Q: What does TASK give for hexagonal N (P63/mmc) (+2% biaxial strain in the (0001) plane) (remark: doubtful: the differences between the cells may be largely numerical noise or rounding)?
A: The electron band mass is 2.48 m0.

Task: estimate the DFT-r2SCAN result for hexagonal MgBaSi (P63/mmc).
Answer: cell volume per atom 30.7 Å3/atom
Measurements on MgBaSi (P4/nmm) find a volume of 27.88 Å³/atom (diffraction).

Task: estimate the DFT-r2SCAN result for tetragonal Ga2CoIr (P4/mmm).
Answer: cell volume per atom 12.8 Å3/atom

Q: What does DFT-r2SCAN give for orthorhombic Ga4BaO7 (Pmn21) (+1% biaxial strain in the (001) plane)?
A: The cell volume per atom is 14.5 Å3/atom.

Q: What does rMS-RPBEl give for monoclinic Sn2InAu6 (C2/m)?
A: The heat of formation is -0.12 eV per atom.

Q: What does DFT-PBEsol give for hexagonal CuCoLa2Ge2 (P-6m2)?
A: The cell volume per atom is 20.8 Å3/atom.

Task: estimate the DFT-r2SCAN result for KTl2TaSe4 (I-42m) (on the lattice of RbTl2TaSe4).
Answer: elastic-constant Debye temperature TD 94.50 K

Q: What does PBEsol+DMFT give for Ti2NbCu6Al3 (P4/mmm)?
A: The largest lasting magnetic moment of any d shell in the paramagnetic regime is 0.452 μB, the largest equal-time local magnetic moment of any d shell is 1.762 μB and the quasiparticle mass enhancement is 1.335.

Q: What does DFT-PBEsol give for trigonal Zn5MgSe2Te4 (P3m1)?
A: The heat of formation is -0.52 eV per atom.

Q: What does DFT (LDA) give for Ge (Ia-3) (remark: without LO-TO splitting)?
A: The highest-frequency Γ mode without LO–TO splitting is 257 cm^-1.
Experimentally, Ge (Fd-3m) has a highest zone-centre phonon of 300 cm⁻¹ (at room temperature, by Raman spectroscopy, on intrinsic Ge).

Task: estimate the r²SCAN+D3(BJ) result for tetragonal La2AsN (P4/mmm) (+2.4% uniaxial strain along [110]).
Answer: strain energy per atom 6.944 meV/atom and uniaxial stress (+ tensile, − compressive) 3.706 GPa

Task: estimate the DFT-PBEsol result for rhombohedral Tl2Cu3SeS (R3m).
Answer: elastic modulus C33 65.46 GPa, elastic modulus C44 19.84 GPa, polycrystalline Poisson's ratio ν (Hill average) 0.292, aggregate compressional wave velocity VP 2.700 km s⁻¹, shear sound speed (polycrystalline) 1.465 km s⁻¹ and elastic-constant Debye temperature TD 180.3 K

Q: What does MACE-MPA-0 (machine-learned potential) give for cubic IrCoRu6 (Pm-3)?
A: The wavenumber of the lowest-lying optical phonon at the Brillouin zone centre (negative if imaginary) is -94.96 cm^-1.

Q: What does DFT-PBEsol give for monoclinic Cu4InCo (Pm)?
A: The average nearest-neighbor distance at the 12-coordinate Cu site is 2.622 Å.

Q: What does rVV10 give for triclinic C10H12As2O4 (P-1)?
A: The electron band mass is 1.94 m0.

Task: estimate the DFT (LDA) result for CoNiGeSi (Pm) (remark: doubtful: it includes the strain energy of another functional's geometry).
Answer: heat of formation -0.50 eV per atom